First-principles data

In the lab, NaSc(SeO3)2 (Pnma) shows a = 12.807, b = 5.465, c = 8.141 Å (298 K, diffraction, on the paper's own axes). We ran vdW-DF-cx on NaSc(SeO3)2 (Pnma) and found that its lattice parameter a is 12.643 Å, its b lattice parameter is 5.525 Å and its c is 8.162 Å.

When Hg3AsS4Br (P63mc) is measured, a = 7.43, c = 9.364 Å (hexagonal). We ran rev-vdW-DF2 on Hg<sub>3</sub>AsS<sub>4</sub>Br (P6<sub>3</sub>mc, No. 186) and found that its lattice parameter a is 7.531 Å and its c is 9.287 Å.

As measured, SbSBr (Pnma) has a = 8.2, b = 3.95, c = 9.7 Å (diffraction, on the paper's own axes). We ran vdW-DF3-opt2 on SbSBr (Pnma, No. 62) and found that its lattice parameter a is 8.219 Å, its b lattice parameter is 3.950 Å and its c is 9.761 Å.

Experiment gives SrBi2Nb2O9 (Cmc21) a = 25, b = 5.506, c = 5.506 Å (diffraction, on the paper's own axes). When SrBi<sub>2</sub>Nb<sub>2</sub>O<sub>9</sub> (Cmc2<sub>1</sub>, No. 36) is calculated with AM05, the lattice parameter a is 25.056 Å, the b lattice parameter is 5.562 Å and the c is 5.587 Å.

We ran r2SCAN0 on SrMgF<sub>4</sub> (P2<sub>1</sub>, No. 4) and found that its lattice parameter a is 7.430 Å, its b lattice parameter is 16.798 Å, its c is 7.764 Å and its β angle is 105.01 deg.

Experiment gives Hf3Si2 (P4/mbm) a = 7 Å (U3Si2 type). We ran BLYP on Hf<sub>3</sub>Si<sub>2</sub> (P4/mbm, No. 127) and found that its lattice parameter a is 7.091 Å and its c is 3.733 Å.

In experiments on GeTe (Fm-3m), a = 6.01 Å (β, rock-salt, high-temperature phase, stable above 630-700 K). When cubic GeTe (Fm-3m, No. 225) is calculated with RPBE, the lattice parameter a is 6.073 Å.

In experiments on AgI (F-43m), a = 6.49 Å (zincblende (B3)). We ran PBE+D3 on AgI (F-43m, No. 216) and found that its lattice parameter a is 6.503 Å.

In the lab, SnO (P4/nmm) shows a = 3.802, c = 4.836 Å (litharge type (B10), 299 K). We ran HSEsol on α-SnO (P4/nmm, No. 129) and found that its lattice parameter a is 3.764 Å and its c is 4.810 Å.

In experiments on WC (P-6m2), a = 2.906, c = 2.837 Å (X-ray diffraction). When hexagonal WC (P-6m2, No. 187) is calculated with OFR2, the lattice parameter a is 2.909 Å and the c is 2.838 Å.

In the lab, Cs2TeI6 (Fm-3m) shows a = 11.709 Å (300 K, time-of-flight neutron powder diffraction). We ran rVV10 on vacancy-ordered double perovskite Cs<sub>2</sub>TeI<sub>6</sub> and found that its lattice parameter a is 11.729 Å.

Experimentally, CeC2 (I4/mmm) has a = 3.88, c = 6.46 Å (CaC2 type). We ran LAK on tetragonal CeC<sub>2</sub> (I4/mmm, No. 139) and found that its lattice parameter a is 3.922 Å and its c is 6.509 Å.

Experimentally, KLuW2O8 (C2/c) has a = 10.576, b = 10.214, c = 7.487 Å (single crystal, single-crystal X-ray diffraction, on the paper's own axes). We ran DFT (PBEsol) on KLuW2O8 (C2/c) and found that its lattice parameter a is 10.630 Å, its b lattice parameter is 10.245 Å, its c is 7.441 Å and its β angle is 130.91 deg.

Measurements on BaNd2ZnO5 (I4/mcm) find a = 6.76, c = 11.546 Å (tetragonal, x-ray powder Rietveld refinement). We ran PBE0 on BaNd2ZnO5 (I4/mcm) and found that its lattice parameter a is 6.762 Å and its c is 11.557 Å.

In the lab, NaInTe2 (I4/mcm) shows a = 8.33 Å. When NaInTe<sub>2</sub> (I4/mcm, No. 140) is calculated with rev-vdW-DF2, the lattice parameter a is 8.289 Å and the c is 7.208 Å.

In experiments on PbFeO(BO3) (Pnma), a = 6.984, b = 5.974, c = 8.345 Å (diffraction, on the paper's own axes). We ran PBE0 on PbFeO(BO<sub>3</sub>) (Pnma, No. 62) and found that its lattice parameter a is 7.284 Å, its b lattice parameter is 5.994 Å and its c is 8.216 Å.